{"formula": "BaSb2O4", "sg": "C2/m", "xc": "PBEsol+D3", "remark": "doubtful: it includes the strain energy of another functional's geometry", "formation energy [eV/atom]": -1.88}
{"formula": "Fe7InCN", "sg": "F-43m", "xc": "r²SCAN", "formation energy [eV/atom]": 0.07}
{"formula": "ordered Ba0.5Sr0.5InP", "sg": "Imma", "xc": "r²SCAN", "formation energy [eV/atom]": -0.86}
{"formula": "Ni2CuAl", "sg": "I4/mmm", "xc": "MACE-MPA-0 (machine-learned potential)", "formation energy [eV/atom]": -0.38, "lab value": "Ni2CuAl (alloy, Pm-3m): formation enthalpy = -155.6 kJ/mol (high-temperature direct reaction calorimetry)"}
{"formula": "Li2AlGaTe2Se2", "sg": "P1", "xc": "r²SCAN", "formation energy [eV/atom]": -0.98}
{"formula": "Nb8Cu3NiAl12", "sg": "R-3m", "xc": "GGA-PBEsol", "formation energy [eV/atom]": -0.44}
{"formula": "Nb2TiVS2O6", "sg": "Amm2", "xc": "MS0", "remark": "doubtful: it includes the strain energy of another functional's geometry", "formation energy [eV/atom]": -2.31}
{"formula": "Y4NbN5", "sg": "I4", "xc": "HSE", "remark": "doubtful: it includes the strain energy of another functional's geometry", "formation energy [eV/atom]": -1.63}
{"formula": "La3NbBi5", "sg": "P63/mcm", "xc": "PET-OMat-S (machine-learned potential)", "formation energy [eV/atom]": -0.68}
{"formula": "Au3In3Sn", "sg": "R-3", "xc": "r²SCAN", "formation energy [eV/atom]": -0.14}
{"formula": "Pb3CdSSe3", "sg": "Imm2", "xc": "HSE", "remark": "doubtful: it includes the strain energy of another functional's geometry", "formation energy [eV/atom]": -0.55}
{"formula": "Fe2Co3Ni2", "sg": "R3m", "xc": "r2SCAN+rVV10", "remark": "doubtful: it includes the strain energy of another functional's geometry", "formation energy [eV/atom]": 0.01}